- Cs10 Mo6 N15 (R-3c, rhombohedral): r2SCAN incompressibility 45 GPa
- Cr1 Li1 Mo2 O8 (P-1, triclinic): r2SCAN+U incompressibility 62 GPa
- F4 Si1(321) slab (I-43m, cubic): r2SCAN+rVV10 specific surface energy 0.12 J/m2
- Ba5 O6 Sr1 (C2/m, monoclinic): HSE06 theoretical E_g 3.43 eV
- Hf2 In3 Zr3(001) slab (Immm, orthorhombic): RPBE (remark: on the first side of (001), next to Zr) RPBE energy barrier for dissociative chemisorption of NH3(g) 0.27 eV, RPBE energy barrier for NH3 dissociation from the molecularly adsorbed state 1.06 eV, NH3 dissociation TS energy (RPBE) 0.27 eV, RPBE dissociative adsorption energy of NH3 (adjacent fragments) -1.07 eV
- Ba24 Ge7 O40 Sn1 (I-4m2, tetragonal): r2SCANh average volume per atom 17.4 Å3/atom
- Cu3NbSe2S2 (Cmm2): HSE06 theoretical E_g 2.32 eV
- Heusler Fe2CrAl: r2SCAN net magnetic moment μ 0.00 μB/atom [lab value: saturation moment per atom 0.3952 μB (2 K, SQUID)]
- Ge1 N2 Sc3 (P63/mmc, hexagonal): r2SCAN+rVV10 average volume per atom 13.9 Å3/atom
- Cu1 S4 Ta2 (Pnma, orthorhombic): r2SCAN+D4 density 7.38 g/cc, energy above the convex hull of competing phases -5 meV per atom, density of states at the Fermi level 0.28 per eV per atom
- Al2 Nd1 Pt3 (P6/mmm, hexagonal), neutral Vac_Pt: r2SCAN with the RPA's correction RPA-corrected E_f(V_Pt) 2.66 eV
- As4 Mg1 Sn2 Zn1(103) slab (I-4, tetragonal): r2SCAN+rVV10 specific surface energy 0.85 J/m2